Computed values

Q: What does r2SCAN+rVV10 give for BeICl in I41/acd?
A: The computed bandgap is 5.03 eV.

Q: What does HSE06+D3 give for SbF3 in Cmcm?
A: The computed bandgap is 4.99 eV.
As measured, SbF3 (Ama2) has an optical gap of 4.3 eV (UV-vis-NIR absorption edge).

Q: What does r2SCAN+rVV10 give for cubic PbTiO3?
A: The computed bandgap is 1.90 eV.

Q: What does HSE06 give for GaICl4 in C2?
A: The computed bandgap is 3.07 eV.